{"formula": "AlGaB4N6", "sg": "Pm", "case": "Ge at the B position (site 1 of 4), 1/8 substitution", "xc": "r2SCAN", "lattice parameter a [angstrom]": 4.894, "unit cell dimension b [angstrom]": 2.829, "unit-cell parameter c [angstrom]": 6.932, "average nearest-neighbor distance at the 4-coordinate dopant site [angstrom]": 1.866, "relative variation of the volume per atom [%]": 6.304}
{"formula": "ZrNbBSi", "sg": "R3m", "case": "(11-20)-oriented surface, 3.4 Å thick film", "xc": "WC", "ionization potential (IP) [eV]": 3.93}
{"formula": "orthorhombic palladium monosilicide", "case": "(0 1 0)-oriented surface, 5.2 Å thick film", "xc": "r2SCAN", "remark": "doubtful: it includes the strain energy of another functional's geometry", "surface energy σ [J/m^2]": 1.41}
{"formula": "gallium arsenide", "sg": "P3m1", "case": "Cd at the Ga position, 1/18 substitution", "xc": "PBE", "lattice parameter a [angstrom]": 4.078, "unit-cell parameter c [angstrom]": 6.718, "average nearest-neighbor distance at the 4-coordinate dopant site [angstrom]": 2.607, "relative variation of the volume per atom [%]": 0.926}
{"formula": "Hf2SnS3Se3", "case": "two-dimensional structure", "xc": "PBE", "lattice parameter a [angstrom]": 3.736, "unit cell dimension b [angstrom]": 19.43, "vertical height h between the lowest and highest atoms [angstrom]": 3.401}
{"formula": "Sn3GeO8", "sg": "I-42m", "xc": "LDA", "mean atomic volume [Å³ per atom]": 10.6}
{"formula": "TaVSb2O10", "sg": "Cm", "xc": "LDA", "mean atomic volume [Å³ per atom]": 13.0}
{"formula": "ZrNCl", "case": "sheet", "xc": "PBE", "CBM depth below vacuum [eV]": 4.90}
{"formula": "β-NaFeO2-type zinc germanium nitride", "case": "(1 0 0)-oriented surface, 8.2 Å thick film", "xc": "HSE06@PBE", "calculated minimum direct band gap [eV]": 2.421, "lab value": "bulk ZnGeN2 (Pna21): band gap = 3.2 eV"}
{"formula": "HfTiN", "sg": "Cmmm", "case": "(1 0 0)-oriented surface, 7.0 Å thick film", "xc": "PBEsol", "average nearest-neighbour interatomic distance [angstrom]": 2.097, "distance between the top and bottom atomic planes of the slab [angstrom]": 5.980, "minimum distance between any two atoms [angstrom]": 1.989}
{"formula": "Ag2Co2AlGaO6", "sg": "Pmm2", "xc": "CHGNet 0.3.0 (machine-learned potential)", "remark": "not the ground state; doubtful: it relaxed to a cell whose proportions differ from the given one's by over 8%", "mean atomic volume [Å³ per atom]": 12.1}
{"formula": "B3Al2P5", "sg": "Cm", "case": "Zn at the Al position (site 1 of 2), 1/6 substitution", "xc": "vdW-DF", "remark": "doubtful", "net spin magnetic moment per cell [μB]": 0.000, "maximum local spin moment [μB]": 0.000}
{"formula": "GeSi3O8", "sg": "Immm", "case": "(0 0 1)-oriented surface, 9.1 Å thick film", "xc": "PBE+D3(BJ)", "CBM depth below vacuum [eV]": 5.32}
{"formula": "chromium oxybromide", "case": "two-dimensional structure", "xc": "HSEsol", "ionization potential (IP) [eV]": 6.93}
{"formula": "cadmium chloride", "sg": "R-3m", "xc": "LDA", "calculated VBM–CBM gap [eV]": 3.15, "lab value": "band gap = 6.4 eV (single crystal, near-normal-incidence reflectance)"}
{"formula": "Zn5Se2Te3", "sg": "F222", "case": "As at the Te position (site 1 of 2), 1/9 substitution", "xc": "PBE", "lattice parameter a [angstrom]": 5.952, "unit cell dimension b [angstrom]": 5.970, "unit-cell parameter c [angstrom]": 29.98, "average nearest-neighbor distance at the 4-coordinate dopant site [angstrom]": 2.436, "relative variation of the volume per atom [%]": -1.604}